DFT-HSE06 gives hemimorphite (Zn4Si2O7(OH)2·H2O) a bulk modulus K of 84 GPa. Experiment gives it a bulk modulus of 74 GPa (orthorhombic hemimorphite, Brillouin spectroscopy). LAK predicts that antifluorite Mg2Ge [Fm-3m] has a bulk modulus K of 55 GPa. In experiments on it, the bulk modulus is 54.6 GPa (single crystal, from measured single-crystal elastic constants). HSE06+D3 predicts that MnWO4 [P2/c] (remark: D3 may have made this false; near a switch in D3) has a bulk modulus K of 146 GPa. In experiments on MnWO4 (P2/c), the bulk modulus is 131 GPa (single crystal, high-pressure single-crystal diffraction of Macavei and Schulz). optB86b-vdW gives fluorite-type AuIn2 a bulk modulus K of 61 GPa. revPBE+D3 predicts that Fe3Al [Fm-3m] has a bulk modulus K of 191 GPa. As measured, it has a bulk modulus of 147 GPa (sound velocities). vdW-DF2 predicts that niobium tin carbide MAX phase has a bulk modulus K of 121 GPa. As measured, it has a bulk modulus of 180 GPa (211 MAX phase, hexagonal, powder, 300 K, high-pressure synchrotron XRD in DAC). DFT-r2SCAN gives Cr2GeC MAX phase [P63/mmc] a bulk modulus K of 95 GPa. As measured, it has a bulk modulus of 169 GPa (anvil cell compression). vdW-DF-cx predicts that zircon-type dysprosium vanadate has a bulk modulus K of 141 GPa. Experimentally, it has a bulk modulus of 140 GPa (from the elastic constants).